Calculations on orthorhombic RbBa2Si2Cl (space group Cmmm, no. 65) (wavelength: 633, thickness: 10) with DFT-PBEsol yield a solar-weighted absorptance of a planar surface of 63 %, a VLT of a 10 nm film of 48 % and an energy width of the hyperbolic regime of 0.04 eV. With r2SCAN+rVV10, we obtain for orthorhombic SnO (space group Iba2, no. 45) a largest principal effective mass of holes of 2.02 m_e, a m*_DOS,h of 1.06 m_e, an energy separation to the next band at the valence band maximum of 0.73 eV and a minimum splitting between the top two valence bands near the VBM of 0.66 eV. As measured, LiPb (Pm-3m) has a formation enthalpy of -61.2 kJ/mol (β-brass type, 298 K). With r2SCAN+rVV10, we obtain for beta-LiPb (space group Pm-3m) a formation energy per atom of -0.31 eV/atom. With DFT-PBE, we obtain for tetragonal Mg3Sn (space group I4/mmm, no. 139) a calculated density of 3.48 g/cc, a formation energy ΔEcp relative to the most competing phases of 24 meV/atom, an atomisation energy per atom of 2.04 eV/atom and a density of states at the Fermi level of 0.38 per eV per atom. Calculations on NaAs4O6Cl (space group C2/m) with r2SCAN+rVV10 yield a net spin moment of 0.00 μ_B/atom. Calculations on orthorhombic CsBaI3 (space group Pnma, no. 62) with r2SCAN+rVV10 yield a computed direct gap Eg^dir of 4.02 eV. With DFT-r2SCAN, we obtain for orthorhombic KSr2Ni3N3 (space group Pmmm, no. 47) a net spin moment of 0.00 μ_B/atom. Calculations on tetragonal ZnAuVO4 (space group I-4, no. 82) with DFT-HSE06 yield a computed energy gap of 2.51 eV. Calculations on hexagonal LiMgGa (space group P-62m, no. 189) with DFT-PBEsol yield a formation energy per atom of -0.23 eV/atom. Calculations on tetragonal ordered Sn0.5Si0.5O2 (space group I4_1/a, no. 88) with DD-r2SCANH with spin-orbit coupling yield a computed energy gap of 5.18 eV. Experimentally, Cu3Sn (orthorhombic Cu3Ti type, Pmmn) has a density of 8.9 g/cm³. With DFT-r2SCAN, we obtain for orthorhombic Cu3Sn (space group Pnma, no. 62) a calculated density of 8.78 g/cc, a formation energy ΔEcp relative to the most competing phases of 72 meV/atom, an atomisation energy per atom of 3.65 eV/atom and a density of states at the Fermi level of 0.24 per eV per atom. With DFT-HSE06, we obtain for monoclinic CdP4 (space group P2_1/c, no. 14) a formation energy per atom of -0.13 eV/atom. Calculations on NaCl-type CsI with r2SCAN+rVV10 yield a net spin moment of 0.00 μ_B/atom. In the lab, In2Se3 (R-3m) shows a volume of 27.85 Å³/atom (diffraction). Calculations on trigonal In2Se3 (space group P31m, no. 157) with DFT-r2SCAN yield a volume of 30.2 Å³ per atom. Calculations on monoclinic LiSc(CN2)2 (space group C2/m, no. 12) with DFT-HSE06 yield a computed direct gap Eg^dir of 4.12 eV. Calculations on TaAu2 (space group Immm) with DFT-r2SCAN yield a calculated density of 18.57 g/cc, a formation energy ΔEcp relative to the most competing phases of 44 meV/atom, an atomisation energy per atom of 4.99 eV/atom and a density of states at the Fermi level of 0.33 per eV per atom. With DFT-r2SCAN, we obtain for SrMgSn3 (space group I4mm) an energy width of the hyperbolic regime of 0.69 eV, a chroma C* of 6, a L* of 80, an a* (CIE 1976 L*a*b*) of -2, a CIELAB b* of -5 and a minimum plasma energy over polarizations of 1.83 eV. With r2SCAN+rVV10, we obtain for tetragonal CrSeBr (space group P4_2/mmc, no. 131) a maximum on-site magnetic moment of 2.91 μ_B, a magnetization of 0.00 T and an E(lowest non-FM order) − E(FM) of -3 meV per magnetic atom. Calculations on hexagonal SrAgGe (space group P6_3/mmc, no. 194) with r2SCAN+rVV10 yield a signed spin polarisation of the current (majority +, minority −) of -21 %, a √⟨v_F²⟩ of 5.85 10⁵ m/s, a smallest unscreened plasma frequency for any polarisation direction of 3.14 eV, a ρλ product of 17.4 10⁻¹⁶ Ω m², a resistivity–mean free path product along the most favorable axis of 15.2 10⁻¹⁶ Ω m² and a resistivity × electron MFP, worst axis of 24.5 10⁻¹⁶ Ω m². Calculations on rhombohedral K2Li2SrP2 (space group R-3m, no. 166) with r2SCAN+rVV10 yield a formation energy per atom of -0.74 eV/atom. With DFT-r2SCAN, we obtain for monoclinic In2Ga4O9 (space group C2/m, no. 12) an electron effective mass of 0.25 m_e. In the lab, Bi2O2(TeO3) (smirnite, Aem2) shows a density of 7.78 g/cm³ (specific gravity). Calculations on Bi2O2(TeO3) (space group Cmc21) with r2SCAN+rVV10 yield a calculated density of 8.37 g/cc, a formation energy ΔEcp relative to the most competing phases of 29 meV/atom and an atomisation energy per atom of 4.03 eV/atom. Calculations on monoclinic ZrPo3Cl6 (space group P2, no. 3) with HSE06+D3 yield a formation energy per atom of -1.18 eV/atom. Calculations on rhombohedral GeCl3 (space group R-3, no. 148) with DFT-HSE06 yield a computed direct gap Eg^dir of 4.76 eV. With r2SCAN+rVV10, we obtain for Hf2SnTe2 (space group R-3m) a volume of 27.9 Å³ per atom. Calculations on NbPtSi (space group Pnma) with DFT-PBEsol yield a mean linear thermal expansion coefficient at room temperature (full QHA, PBEsol) of 8.2 10⁻⁶/K, a fraction of the positive thermal expansion canceled by negative-Grüneisen modes at room temperature (PBEsol) of 0.0 % and a mismatch between the PBEsol mean linear thermal expansion coefficient over 300–1000 K and 8 × 10⁻⁶ K⁻¹ of 0.4 10⁻⁶/K. With DFT-r2SCAN, we obtain for monoclinic K3RhGe (space group P2_1/m, no. 11) a calculated density of 2.12 g/cc, a formation energy ΔEcp relative to the most competing phases of 17 meV/atom, an atomisation energy per atom of 2.64 eV/atom and a density of states at the Fermi level of 0.46 per eV per atom. Calculations on tetragonal K5Sb2I (space group I4/mcm, no. 140) with DFT-r2SCAN yield a calculated density of 2.80 g/cc, a formation energy ΔEcp relative to the most competing phases of 33 meV/atom and an atomisation energy per atom of 2.15 eV/atom. With r2SCAN, of the electrons alone, at long wavelengths, we obtain for monoclinic NaPb2BiTe4 (space group P2/m, no. 10) a n_max − n_min of 0.452 and a refractive index (RI) of 5.002. With r2SCAN+rVV10, we obtain for tetragonal Sr4In2N (space group I4_1/amd, no. 141) a formation energy per atom of -0.67 eV/atom. With DFT-HSE06, we obtain for rhombohedral NaCrSe2 (space group R-3m, no. 166) a computed direct gap Eg^dir of 2.07 eV. Calculations on tetragonal MgGa2S4 (space group I-4, no. 82) with r2SCAN+rVV10 yield a formation energy per atom of -1.08 eV/atom.